Calculated properties

formula & space group & case & functional & volume [Å³ per atom] & observed \\
\hline
CsCl-type AgZn & - & - & rVV10 & 16.5 & volume = 15.72 Å³/atom (diffraction) \\
ordered Mg$_{0.5}$Zn$_{0.5}$O & Cmmm & - & DFT-PBE & 12.8 & - \\
AlB$_{2}$N$_{2}$P & Cm & - & revPBE+D3(BJ) & 11.0 & - \\
Fe$_{2}$RuPd$_{2}$Ni$_{3}$ & Pmm2 & - & DFT-PBE & 12.8 & - \\
Ni$_{2}$Cu$_{3}$Al$_{3}$ & C2/m & - & DFT (LDA) & 11.8 & - \\
V4Co4N & Imm2 & -2% uniaxial strain along [010] & PET-OMat-S (machine-learned potential) & 11.1 & - \\
Na$_{2}$LiF$_{3}$ & P$\bar{3}$m1 & biaxially strained by +1% in the (0001) plane & DFT-PBE & 11.5 & - \\
beta-Ge3N4 & P63/m & +1% biaxial strain in the (0001) plane & DFT-PBE & 13.1 & - \\
InGaPAs & Pmn2$_{1}$ & biaxially strained by -1% in the (001) plane & DFT-PBE & 24.8 & - \\
PtNiGe$_{2}$ & Pmc2$_{1}$ & +1.2% uniaxial deformation along [010] & PET-OMat-S (machine-learned potential) & 15.3 & - \\
Ge$_{4}$Si$_{3}$C & Cm & biaxially strained by -3.6% in the (001) plane & DFT-r2SCAN & 17.8 & - \\
Mg$_{3}$PAs & Cmme & -1.2% uniaxial deformation along [001] & DFT-PBEsol & 22.2 & - \\
B20 RuGe & - & biaxially strained by +3% in the (001) plane & PET-OMat-S (machine-learned potential) & 15.0 & - \\
YScNb$_{2}$O$_{8}$ & P2 & biaxially strained by +0.75% in the (001) plane & MACE-MPA-0 (machine-learned potential) & 12.8 & - \\
Zr$_{2}$Ta$_{2}$WRe & C2/m & - & DFT-PBEsol & 18.6 & - \\
Cd2SSe & P-4m2 & - & DFT (LDA) & 25.3 & - \\